First-principles data

Calculations on ZrAuGa (F-43m) with DFT-r2SCAN yield a direction-averaged hole mass mh (harmonic mean) of 0.557 m_e.
With PET-OMAD-S (machine-learned potential), we obtain for trigonal ordered GaAs0.5Sb0.5 (#156) (pressure: 2 GPa) a V/N of 24.7 A^3/atom.
With DFT-HSE06, we obtain for orthorhombic FePb (#65) a density of states within about 0.4 eV of the Fermi energy of 0.335 states/eV per atom, a spin polarization P close to the Fermi level of 4.08 % and a largest atomic spin magnetic moment of 3.162 μB.
With r2SCAN+D3(BJ)-ATM, we obtain for rhombohedral V2Pd2C (#166) a formation energy from the elements of -0.44 eV/atom.
Calculations on TiB (Pnma) with r2SCAN+D3(BJ) yield a V/N of 10.4 A^3/atom. Experiment gives it a volume of 10.67 Å³/atom (diffraction).
Calculations on monoclinic BaSrMgTeO6 (#8) with DFT-HSE06 (remark: doubtful) yield a computed minimum direct band gap of 4.297 eV and a direction-averaged hole mass mh (harmonic mean) of 1.183 m_e.
Calculations on θ-aluminum(III) oxide (#12) (+2.4% axial strain in the [100] direction) with DFT-r2SCAN yield a lowest ω_opt(Γ) (< 0 if imaginary) of 189.3 1/cm, a κl,avg (300 K) of 38.43 W/(m K) and an average lattice thermal conductivity of the isotopically pure crystal at 300 K of 38.50 W/(m K). In experiments on unstrained Al2O3 (α, R-3c), the thermal conductivity is 30 W/(m K) (298 K).
Calculations on Nb2WTaC4 (Cm) with DFT-PBEsol yield a bulk modulus B of 318 GPa.
With DFT-PBEsol, we obtain for LaLuCu2O2Se2 (P4mm) (-1.6% uniaxial strain along [100]) a V/N of 16.3 A^3/atom.
Calculations on rhombohedral ordered Ca2NCl0.5I0.5 (#166) (+2.4% (11-20) biaxial strain) with DFT-PBEsol (remark: without LO-TO splitting) yield a highest-frequency Γ mode without LO–TO splitting of 474 1/cm.
With PET-MAD-S 1.6 (machine-learned potential), we obtain for tetragonal Li2ZnF4 (#139) a formation energy from the elements of -2.72 eV/atom.
Calculations on monoclinic ordered Cd0.75Zn0.25Te (#8) with BEEF-vdW yield a V/N of 35.5 A^3/atom.
Calculations on ScPtCoIn (F-43m) with DFT-r2SCAN yield a lowest ω_opt(Γ) (< 0 if imaginary) of 126.9 1/cm.
With SCAN+rVV10, we obtain for ramsdellite titanium(IV) oxide a computed minimum direct band gap of 3.029 eV. Experimentally, TiO2 (anatase, I41/amd) has a smallest direct gap of 3.5 eV.
Calculations on monoclinic sodium metaantimonite (#15) with PET-OMat-S (machine-learned potential) yield a V/N of 16.0 A^3/atom.
With PET-OMat-S (machine-learned potential), we obtain for c-Zr3N4 (I-43d) (+1% biaxial strain in the (110) plane, other dimensions held) a lowest ω_opt(Γ) (< 0 if imaginary) of 112.0 1/cm.
With DFT-HSE06, we obtain for thortveitite-type Sc2Ge2O7 (C2/m) a V/N of 12.5 A^3/atom.
With PET-OMat-S (machine-learned potential), we obtain for Ge3As4 (Fd-3m) a longitudinal sound velocity vl (polycrystalline) of 3.692 km s⁻¹, a transverse wave speed cT in a polycrystalline solid of 1.533 km s⁻¹ and a Debye temperature ΘD from the average sound velocity of 181.3 K.
With MS2, we obtain for monoclinic PbBe3TeSSe2 (#8) an average electron effective mass of 0.50 m_e.
Calculations on hexagonal elemental tin (#189) with HISS yield a density of states within about 0.2 eV of the Fermi energy of 0.503 states/eV per atom.
Calculations on cubic AuZnIn (#216) with DFT (LDA) yield a V/N of 19.8 A^3/atom.
Calculations on Sn6STe5 (P-3m1) with DFT-PBEsol yield a VRH shear modulus G of 30.42 GPa, a Young's modulus (Voigt–Reuss–Hill average) of 75.60 GPa, an elastic tensor component C11 of 88.35 GPa, an elastic tensor component C12 of 23.11 GPa, an elastic tensor component C13 of 37.15 GPa and an elastic tensor component C33 of 69.32 GPa.
With DFT-HSE06, we obtain for AlBAs2 (P-4m2) (-1% biaxial strain in the (001) plane) a computed minimum direct band gap of 1.481 eV.
With rVV10, we obtain for rhombohedral zirconium(IV) telluride (#166) a V/N of 31.9 A^3/atom.